Na$_6$Sn$_2$Zn (space group C2/m) | r²SCAN+rVV10 (remark: doubtful: the gap is so narrow that the bands may be crossed or inverted) | calculated min. direct gap 0.461 eV
FePt3 (space group P4/mmm), at 6 GPa | PW91 | calculated E$_g$ 0.00 eV
BiHf$_2$NaO$_6$ (space group P4mm) | DFT (PBE) | E$_f$ -2.65 eV/atom
layered hexagonal NSc | DFT (LDA) | K$_0$ 182 GPa; vs measured: NSc (Fm-3m): bulk modulus 221 GPa (powder, synchrotron XRD in a diamond anvil cell to 53.9 GPa)
MoReTe$_4$, 2D sheet | DFT (PBEsol) | WF 4.44 eV
TiNbO4 (space group I-4m2), -1.2% biaxial strain in the (001) plane | vdW-DF | total magnetic moment per atom 0.11 Bohr magnetons per atom
InTe, 2D sheet, biaxial strain ε$_∥$ = +0.5% | hybrid DFT (HSE06) | calculated E$_g$ 1.90 eV
CoNiO$_2$ (space group R$\bar{3}$m), at the lattice parameters of PtCoO$_2$ | DFT (PBE) | total magnetic moment per atom 0.12 Bohr magnetons per atom